Simulation summary

Formula, Space group, System, Theory, net spin moment [μB per atom], experimental value
LiGd5Te8 (lithium gadolinium telluride), "I-4, tetragonal", -, PBE+U, 0.00, -
hexagonal MnCoGe, P63/mmc, +2.4% biaxial strain in the (0001) plane, PBE, 1.07, "unstrained MnCoGe (Ni2In type, P63/mmc): saturation moment per atom = 0.9 μB"
Fe2PtPd intermetallic, "Pmmm, orthorhombic", in the Fe2PtNi lattice, PBEsol, 1.55, -
alpha-dicobalt silicide, -, -, SCAN, 0.48, -
tetrataenite (NiFe), -, -1.5% isotropic strain within the (100) plane, WC, 1.54, "unstrained NiFe (alloy, Fm-3m): saturation moment per atom = 1.64 μB (magnetic induction)"
Sr3CoRuO6 (strontium cobalt ruthenium oxide), "C2/c, monoclinic", -, r2SCAN, 0.46, -
Br1 Li1 N1 V1, "P-6m2, hexagonal", under 6 GPa, LDA, 0.08, -
VSnS4, Cmmm, -, r2SCAN, 0.18, -
CuO2 (copper peroxide), "Fd-3m, cubic", under 8 GPa, PBEsol, 0.00, -
NaBaCoF6 (sodium barium cobalt fluoride), "Cc, monoclinic", -, r2SCAN, 0.45, -
YCo2F8 (yttrium cobalt fluoride), "I-42m, tetragonal", -, PBE+U, 0.00, -
Fe4Co3Ni intermetallic, "I4/mmm, tetragonal", +2.4% isotropic strain within the (100) plane, PBEsol, 2.17, -
rutile cobalt fluoride, -, -, mBJ, 0.00, -
C2 Co1 Mn1 O6, "R-3, rhombohedral", -, r2SCAN+rVV10, 0.20, -
SrPbRu2O6 (strontium lead ruthenium oxide), "I-42m, tetragonal", -1% isotropic strain within the (110) plane, PBEsol, 0.28, -
C1 Ni8 O1, "P4/mmm, tetragonal", moments aligned ferromagnetically, r2SCAN, 0.33, -